Computed values

beta-Si₃N₄ (P6₃/m), +2% uniaxial strain parallel to [0001] / r2SCAN / V/N: 10.5 A^3/atom; vs measured: unstrained Si3N4 (P63/m): volume = 10.39 Å³/atom (150 K, diffraction)
Zn2Ga2O5 (R3m), -1.5% biaxial strain in the (10-10) plane / r2SCAN / V/N: 10.8 A^3/atom
rhombohedral Sc₃Bi₂ (R3̄m) / LDA / V/N: 25.4 A^3/atom
tetragonal MoCo (P4/mmm) / vdW-DF2 / V/N: 13.8 A^3/atom
monoclinic Sn₃GeS₈ (C2) / PBEsol / V/N: 26.7 A^3/atom
Mg2La2Ag2Si3Ge (C2) / PET-MAD-S 1.6 (machine-learned potential) / V/N: 20.7 A^3/atom
rhombohedral NaPt₂S₃ (R3̄m) / PBEsol / V/N: 20.4 A^3/atom
TaVB4 (Immm) / PBEsol / V/N: 8.4 A^3/atom
tetragonal Al₃As₂Sb (I4̄m2), biaxially strained by -4.5% in the (001) plane / PBEsol / V/N: 23.7 A^3/atom
cubic ZrFe₄Au (F4̄3m) / r²SCAN+rVV10 / V/N: 14.0 A^3/atom
orthorhombic Ta₃TiV₂Cu₂ (Pmm2) / BEEF-vdW / V/N: 15.6 A^3/atom
Cs4H4TeS3 (Cm) / BLYP+D3 / V/N: 30.9 A^3/atom
tetragonal CoPt₅Fe₂ (I4/mmm) / r2SCAN / V/N: 14.2 A^3/atom
alpha-MoB₂ / PET-MAD-S 1.6 (machine-learned potential) / V/N: 8.8 A^3/atom; vs measured: volume = 8.27 Å³/atom (diffraction)
V6Mn4CoPd (I4/mmm) / PBEsol / V/N: 11.9 A^3/atom
orthorhombic SnSi₂CGe₂ (Imm2) / r2SCAN / V/N: 19.2 A^3/atom
BaBi2O4 (C2/m), -1.2% biaxial strain in the (100) plane / r²SCAN+D3(BJ) / V/N: 18.8 A^3/atom
orthorhombic Mg₂Zn₂S₃Te (Amm2), -1.2% uniaxial strain parallel to [010] / PBEsol / V/N: 22.9 A^3/atom
quartz-type AlAsO₄, biaxially strained by +1.5% in the (0001) plane / PET-OMat-S (machine-learned potential) / V/N: 14.9 A^3/atom; vs measured: unstrained AlAsO4 (P3121): volume = 13.61 Å³/atom (173 K, diffraction)
trigonal Cd₅HgS₄Te₂ (P3m1) / PBEsol / V/N: 27.7 A^3/atom
NbTi2Mo3 (Amm2) / r²SCAN+SOC / V/N: 16.1 A^3/atom
Ca4Ta2O9 (P63/m) / r2SCAN / V/N: 13.9 A^3/atom
orthorhombic Hf₂MnN (Cmcm) / r2SCAN / V/N: 15.3 A^3/atom
monoclinic Pt₂GeO₆ (C2/m) / LDA+U / V/N: 10.9 A^3/atom